Mn2GaAl (space group Pmmm) by r2SCAN meta-GGA → density of states at the Fermi energy 0.479 states/eV per atom, mean Fermi velocity ⟨vF⟩ 4.886 10⁵ m/s, spin polarisation of the electronic states near the Fermi level -38.74 %, highest spin magnetic moment among all atomic sites 2.811 μ_B
CaCdO2 (space group P4/mmm) by r2SCAN+rVV10 (remark: doubtful: it includes the strain energy of another functional's geometry) → ΔEf -2.0 eV/atom
Li2HfMoO6 (space group R3), -1.5% uniaxial strain along [0001] by GGA-PBEsol → volume per atom 10 Å³ per atom
gold diantimonide (space group Fm-3m) by BLYP → volume per atom 29 Å³ per atom; vs experiment: volume = 24.57 Å³/atom (diffraction)
HfWN2 (space group P-6m2) by GGA-PBEsol → volume per atom 11 Å³ per atom
CdFeO2 (space group P4/mmm) by LAK → net magnetization 1.0 μ_B/atom
wurtzite SiGe (space group P63mc), +2% uniaxial strain along [1-100] by GGA-PBE → average transverse strain -0.316 %
GeSiO4 (space group C2), -3.6% biaxial strain in the (001) plane by rigid-ion Morse (force field) → volume per atom 16 Å³ per atom
AuAg2CuIn (space group R3m) by r2SCAN meta-GGA (remark: doubtful) → electronic DOS in a window of about ±0.2 eV centered on the Fermi energy 0.254 states/eV per atom
Pb3SnTi2O9 (space group Cmmm), at 1.5 GPa by GGA-PBEsol (remark: doubtful) → mh* (harmonic average over directions) 0.482 m_e
Co2AgP2O8 (space group P21/c) by PBE+U → unit-cell parameter a 5.025 Å, unit-cell parameter b 9.849 Å, c-axis lattice parameter 8.051 Å, lattice parameter β (conventional cell) 126.1 °
indium nitride (space group F-43m), +2% uniaxial strain along [111] by GGA-PBE → volume per atom 16 Å³ per atom; vs experiment: unstrained InN (P63mc): volume = 15.39 Å³/atom (diffraction)
Al3GaO6 (space group Cm), -4.5% biaxial strain in the (010) plane, other dimensions held by GGA-PBEsol (remark: without LO-TO splitting) → ω_max(Γ) 899 cm⁻¹
AuBiS2 (space group P-6m2) by r2SCAN meta-GGA → mh* (harmonic average over directions) 0.464 m_e
MoCr2Si6 (space group C222) by GGA-PBE → unit-cell parameter a 4.505 Å, unit-cell parameter b 7.755 Å, c-axis lattice parameter 6.440 Å, ρ 5.439 g/cc, average distance from each atom to its closest neighbor 2.481 Å
NbSnS2Se2 (space group P3m1) by r2SCAN+rVV10 → electronic DOS in a window of about ±0.2 eV centered on the Fermi energy 0.542 states/eV per atom